First-principles data

With AM05, we obtain for Mn2CoSn in F-43m, No. 216 (-2% (111) biaxial strain) (remark: doubtful: the run may have ended in a false, metastable or unconverged electronic or spin state) a magnetization M of 1.9 μ_B/atom. Experimentally, unstrained Mn2CoSn (F-43m) has a saturation moment per atom of 0.745 μB (polycrystal, 5 K, SQUID).
Calculations on Pd7Ni in Fm-3m, No. 225 with r2SCAN+rVV10 yield a magnetization M of 0.5 μ_B/atom.
With DFT (r2SCAN), we obtain for MgVO2 in C2/m, No. 12 (ε = +2% along [100], all other strain components zero) a magnetization M of 0.0 μ_B/atom.
Calculations on Ti2V3CN4 in P-6m2 with DFT-PBEsol yield a magnetization M of 0.1 μ_B/atom.
Calculations on CrAg3S4 in P-43m, No. 215 with DFT (r2SCAN) yield a magnetization M of 0.2 μ_B/atom.
Calculations on FeSi-type MnSi with hybrid DFT (HSE06) yield a magnetization M of 1.3 μ_B/atom. In the lab, it shows a saturation moment per atom of 0.2 μB (magnetization measurement).
With DFT-PBEsol, we obtain for Co2NiAl in P4/mmm, No. 123 (under 3 GPa pressure) a magnetization M of 0.7 μ_B/atom.
Calculations on Mn3HgTe4 in P1, No. 1 (ε = +3% along [010], all other strain components zero) with HSE12s yield a magnetization M of 0.0 μ_B/atom.
With mTASK, we obtain for MgVO3 in Cmcm, No. 63 (-0.8% (100) biaxial strain) a magnetization M of 0.2 μ_B/atom.
Calculations on L10 FePt (cell parameters taken from RuPt) with WC yield a magnetization M of 1.6 μ_B/atom. Experiment gives unstrained FePt (P4/mmm) a net moment of 1.7 μB/atom.
With DFT (LDA), we obtain for CsVTe2 in C2/c, No. 15 a magnetization M of 0.5 μ_B/atom.
With optB88-vdW+U, we obtain for corundum V2O3 in R-3c (-2% biaxial strain in the (10-10) plane) a magnetization M of 0.8 μ_B/atom.
Calculations on Mg3VO4 in P2/c, No. 13 with PBEsol+U yield a magnetization M of 0.0 μ_B/atom.
With AM05+SOC, we obtain for MnNiCu in I4mm, No. 107 a magnetization M of 1.3 μ_B/atom.
Calculations on LaBiFe2O6 in R32, No. 155 with hybrid DFT (HSE06) yield a magnetization M of 1.0 μ_B/atom.
With GAM, we obtain for BeHgMnTe3 in Imm2, No. 44 (remark: not the ground state) a magnetization M of 0.8 μ_B/atom.
With vdW-DF, we obtain for D019 Ni3In a magnetization M of 0.0 μ_B/atom.
Calculations on CoTe in P6_3/mmc, No. 194 (cell parameters taken from CrTe) with DFT-PBEsol yield a magnetization M of 0.4 μ_B/atom.
Calculations on YCrF6 in R-3 (-1.5% biaxial strain in the (0001) plane) with DFT (r2SCAN) yield a magnetization M of 0.4 μ_B/atom.
With v2-sregTM, we obtain for PtTiTe3S in P3m1, No. 156 a magnetization M of 0.0 μ_B/atom.
Calculations on Mn2CuGe in P4/mmm, No. 123 with DFT-PBEsol yield a magnetization M of 1.2 μ_B/atom.
With HISS, we obtain for Fe3AlGe2 in Cmmm, No. 65 a magnetization M of 1.3 μ_B/atom.
With AM05+SOC, we obtain for TiCrNiAl in F-43m, No. 216 (ε = +2.4% along [001], all other strain components zero) a magnetization M of 0.6 μ_B/atom.
Calculations on Gd3NiAg2 in P4/mmm with DFT (r2SCAN) yield a magnetization M of 3.7 μ_B/atom.
With PBEsol+SOC, we obtain for PdNiBr6 in R-3, No. 148 (remark: not the ground state) a magnetization M of 0.2 μ_B/atom.
Calculations on FrRhF6 in R-3 with rev-vdW-DF2 yield a magnetization M of 0.2 μ_B/atom.
With WC, we obtain for FePdNi4 in F-43m (remark: doubtful) a magnetization M of 0.9 μ_B/atom.
With hybrid DFT (HSE06), we obtain for MnCo2Bi in Immm, No. 71 a magnetization M of 1.7 μ_B/atom.
Calculations on Ti3RhCo2 in P4/mmm with hybrid DFT (HSE06) (remark: doubtful) yield a magnetization M of 0.4 μ_B/atom.
With DFT (r2SCAN), we obtain for W3Fe5 in P4/mmm, No. 123 (under 3 GPa pressure) a magnetization M of 1.3 μ_B/atom.
With PBEsol+U+SOC, we obtain for SrFe2O6 in P-31m (remark: not the ground state) a magnetization M of 0.7 μ_B/atom.
Calculations on EuMn2As2 in P-3m1, No. 164 with DFT (r2SCAN) (remark: not the ground state) yield a magnetization M of 3.3 μ_B/atom.